Within r²SCAN+SOC, intermetallic ScHfMo4 (F-43m, No. 216) is found to have an average volume per atom of 18.0 Å³ per atom.
LaAgTe (lanthanum silver telluride) (P4/nmm, No. 129) (uniaxial strain ε = -1.5% along [100]) was studied in PBEsol, where its average volume per atom equals 28.1 Å³ per atom.
Cd2Zn5Te7 (cadmium zinc telluride) (R3m, No. 160) was studied in Stillinger-Weber (force field), where its average volume per atom equals 29.9 Å³ per atom.
BeHg3Te2S2 (Cmm2, No. 35) was studied in HSE06, where its average volume per atom equals 27.0 Å³ per atom.
Within HSE06, BaSi2 (barium silicide) (P6/mmm, No. 191) (uniaxial strain ε = +1% along [11-20]) is found to have an average volume per atom of 24.8 Å³ per atom. Experimentally, unstrained BaSi2 (P6/mmm) has a volume of 26.87 Å³/atom (diffraction).
intermetallic ScZrRh2 (Fm-3m, No. 225) was studied in r²SCAN, where its average volume per atom equals 17.2 Å³ per atom.
Within GFN1-xTB (tight binding), spinel ZnGa2O4 (Fd-3m) (-0.5% uniaxial strain along [111]) is found to have an average volume per atom of 11.7 Å³ per atom.
Ti2O (titanium oxide) (Pnnm, No. 58) was studied in PBEsol, where its average volume per atom equals 11.8 Å³ per atom.